DFT results

Within r²SCAN, Rb2CaZnF6 in Fm-3m is found to have a density of 4.164 g/cm³, a mean distance to the nearest neighbour of 2.255 Å, a lattice constant a of 8.539 Å and a mean distance from the Zn site to its 6 nearest neighbours of 2.039 Å.

Pb2BiSbSe5 in Cm was studied in SCAN, where its calculated smallest direct gap equals 0.625 eV.

Within PBEsol, Cu2GaZn3 in P-4m2 is found to have an energy of formation of 0.05 eV per atom.

VInO3 in R-3 was studied in HSE06, where its calculated band gap equals 2.38 eV.

Within PBEsol, Sc4PS4 in I4/m is found to have a volume of 19.1 Å³ per atom.

La3Zn2Ga in Cmmm was studied in PBEsol, where its volume equals 25.3 Å³ per atom.

LaZn3In in I4mm was studied in PBEsol+SOC, where its calculated band gap equals 0.00 eV.

Within PET-OMAD-S (machine-learned potential), ZnCd4Se5 in I-4 is found to have an energy of formation of -0.58 eV per atom.

Within r²SCAN, Nb4CN in Cmmm (on the lattice of Hf4CN) is found to have a density of states within about 0.2 eV of the Fermi level of 0.733 states/eV per atom.

Ca3GeO in Imma (+2.25% biaxial strain in the (001) plane) was studied in vdW-DF-cx, where its volume equals 21.5 Å³ per atom. In experiments on unstrained Ca3GeO (Pm-3m), the volume is 21.14 Å³/atom (diffraction).

Cu4ZrS4 in I-42m (-0.8% biaxial strain in the (110) plane) was studied in r²SCAN, where its volume equals 18.2 Å³ per atom.

Within HSE06, Ta3NbW2 in P4/mmm is found to have a calculated band gap of 0.00 eV.

Mg2Cd2ZnSe5 in I-4m2 was studied in LDA, where its calculated band gap equals 1.21 eV.

NbTi3Si4 in Pm was studied in HSE06, where its density of states within about 0.2 eV of the Fermi level equals 0.370 states/eV per atom.

Within PBEsol, BaPbF4 in P4/mmm (remark: doubtful) is found to have a static permittivity of 30.2.

Within r²SCAN, IrO2 in P42/mnm (-1.2% biaxial strain in the (110) plane) is found to have an electron-phonon coupling constant λ of 0.167 and an electrons' mean free path at 300 K of 15.85 nm.

ScLaSi2 in Amm2 was studied in SCAN, where its energy of formation equals -0.71 eV per atom.

Within r²SCAN, SrMoF6 in I4/m (+2% uniaxial strain along [110]) is found to have a net moment of 0.25 μB per atom.

BeZn3Te4 in I-42m was studied in r²SCAN, where its lowest optical phonon at the zone centre (negative if imaginary) equals 63.95 cm⁻¹, its mean lattice thermal conductivity at 300 K equals 14.81 W/(m K), its lattice thermal conductivity across the c axis at 300 K equals 15.23 W/(m K), its lattice thermal conductivity along the c axis at 300 K equals 13.97 W/(m K) and its mean lattice thermal conductivity at 300 K with a single isotope of each element equals 15.51 W/(m K).

Within r2SCAN+D3(BJ)-ATM, Ag3PS4 (silver orthothiophosphate) in Pmn21 (+1.5% biaxial strain in the (001) plane) is found to have a volume of 21.2 Å³ per atom. As measured, unstrained Ag3PS4 (Pmn21) has a volume of 21.32 Å³/atom (diffraction).

Ge4S7O in P1 was studied in SevenNet-0 (machine-learned potential), where its shear modulus (Hill average) equals 12.12 GPa, its Young's modulus (Hill average) equals 28.63 GPa, its highest zone-centre vibration of the computed cell equals 703.2 cm⁻¹, its energy of mixing from GeO2 and GeS2 in the P41212 structure equals 23.31 meV/atom, its Poisson's ratio (Hill average) equals 0.181 and its longitudinal speed of sound in a polycrystal equals 3.187 km/s.

AgPd2Sn in P4mm was studied in r²SCAN, where its density of states within about 0.2 eV of the Fermi level equals 0.446 states/eV per atom.

Within SG4, In5GaP4Sb2 in C222 (+1% uniaxial strain along [010], other dimensions held) is found to have a calculated band gap of 0.00 eV.

Within PBEsol, SrLu2S2H4 in I4/mmm (+1% uniaxial strain along [100]) is found to have an energy relative to the unstrained cell of 0.631 meV/atom and a uniaxial stress, positive in tension of 1.434 GPa.

Within PET-OMat-S (machine-learned potential), Ba3SrTa2O9 in P-3m1 (-1.2% biaxial strain in the (10-10) plane) (remark: without LO-TO splitting) is found to have a top optical phonon of 816 cm⁻¹.

SnSe in P21/m was studied in AFQMC, where its cohesive energy equals 3.491 eV/atom. As measured, SnSe (Pnma) has a cohesive energy of 619 kJ/mol, or 3.21 eV per atom (heats of formation).

W5Ti3 in Pm was studied in HSEsol, where its calculated band gap equals 0.00 eV.

ScLa2Al2 in Cmmm was studied in HSE06, where its calculated band gap equals 0.00 eV.

Within r2SCAN+D3(BJ), IBr (iodine(I) bromide) in P21/c (remark: doubtful: it relaxed to a cell whose proportions differ from the given one's by over 8%) is found to have a calculated band gap of 1.82 eV.

Within PBE0+SOC, SrBi2O4 in C2/m (+1.5% biaxial strain in the (100) plane, other dimensions held) is found to have a calculated band gap of 4.31 eV.

NaAlSi in P-6m2 was studied in AM05, where its density of states within about 0.2 eV of the Fermi level equals 0.237 states/eV per atom and its mean Fermi velocity equals 4.854 10⁵ m/s.

LiMgHgBi in F-43m was studied in PET-OMat-S (machine-learned potential), where its bulk modulus equals 40 GPa.